First-principles data

MoP (space group P63/mmc) by DFT-PBE -> volume 15 Å³ per atom; vs experiment: MoP (P-6m2): volume 14.35 Å³/atom (diffraction)
rhombohedral InGa3AlP5 (space group R3m), under biaxial strain of +1.5% in the (0001) plane by GFN1-xTB (tight binding) -> volume 23 Å³ per atom